DFT results

Ga3AlP4 (space group P3m1) by PET-OMat-S (machine-learned potential) => V/N 20.9 A^3/atom
AlBN2 (space group P-4m2), +1% biaxial strain in the (100) plane by r2SCAN => electron effective mass m* 0.40 m0
Ti₂NbNiSi₈ (space group Pmm2, no. 25) by PBE => V/N 14.2 A^3/atom
Ru₃Ni₃P₄ (space group Pmm2, no. 25), +0.8% [001] uniaxial strain by PBE => calculated band-gap energy 0.00 eV
Zr₂InS₃ (space group P3̄m1, no. 164) by PET-OMat-S (machine-learned potential) => V/N 22.3 A^3/atom
CsMnCl₃ (space group R3m, no. 160) by r2SCAN => largest on-site spin moment 4.378 Bohr magnetons
Pr₃Co₅Ga (space group Imma, no. 74) by PBE => V/N 18.7 A^3/atom
Sr₂Hf₇O₁₆ (space group R3̄, no. 148) by PBE => V/N 12.7 A^3/atom
Re (space group P6₃/mmc, no. 194), +3% [0001] uniaxial strain by PBE => mean ε_trans -0.678 %
Cd4ZnSe5 (space group Imm2) by PET-MAD-S 1.6 (machine-learned potential) => G_Hill 17.46 GPa, aggregate Young's modulus Y (VRH) 46.92 GPa
Ta₃NbS₁₀ (space group Pmm2, no. 25) by r2SCAN => ΔEf -0.75 eV/atom
Cu₂CoSiS₄ (space group I4̄2m, no. 121) by r2SCAN => unit cell dimension a 5.185 Å, c-axis length 10.43 Å, density 4.054 g/cm3, average distance from each atom to its closest neighbor 2.203 Å, minimum first-shell distance around S 2.155 Å, largest S–ligand distance in the first coordination shell 2.301 Å; vs observed: a = 5.264, c = 10.316 Å (X-ray powder diffraction), density = 3.9764 g/cm³ (tetragonal, calculated from X-ray cell)
anti-Ruddlesden-Popper Sr4Sb2O (space group I4/mmm) by r2SCAN => V/N 30.8 A^3/atom
Sc₂GaN₃ (space group P6̄m2, no. 187), P3m1 ordering, 33% unlike pairs by PBEsol => density 4.486 g/cm3, average distance from each atom to its closest neighbor 2.078 Å, unit cell dimension a 3.599 Å, c-axis length 13.31 Å
Ga₃As₂Sb (space group P2/m, no. 10) by r2SCAN => D(E) averaged from about 0.4 eV below to about 0.4 eV above EF 0.451 states/eV per atom
TaVS5 (space group Pm) by PET-MAD-S 1.6 (machine-learned potential) => V/N 20.9 A^3/atom
GeSi₇C₈ (space group R3m, no. 160) by PBE => ΔEf -0.18 eV/atom
ZrSbS₂ (space group Pmm2, no. 25) by PBE => D(E) averaged from about 0.2 eV below to about 0.2 eV above EF 0.565 states/eV per atom, mean Fermi velocity ⟨vF⟩ 3.817 10⁵ m/s
Zn2HfO4 (space group Fd-3m) by SevenNet-0+D3(BJ) (machine-learned potential) => G_Hill 42.28 GPa, aggregate Young's modulus Y (VRH) 116.8 GPa, elastic stiffness constant C11 198.0 GPa, elastic stiffness constant C12 147.9 GPa, elastic stiffness constant C44 60.03 GPa
PbHfO3 (space group P4mm) by LDA => calculated direct band gap 2.566 eV; vs observed: PbHfO3 (perovskite, Pbam): band gap = 3.4 eV (optical measurement)
C15 Laves phase BaPt₂ by PBE => V/N 21.9 A^3/atom
RuAs (space group P6₃/mmc, no. 194) by rSCAN (remark: doubtful: it includes the strain energy of another functional's geometry) => ΔE relative to Pnma 134.2 meV/atom
cubic perovskite CsPbF₃, -1% biaxial strain parallel to (001) by MACE-MPA-0 (machine-learned potential) => lowest ω_opt(Γ) (< 0 if imaginary) -43.91 cm⁻¹
Al₂SeS, nanosheet by PBE => lowest ω_opt(Γ) (< 0 if imaginary) 72.10 cm⁻¹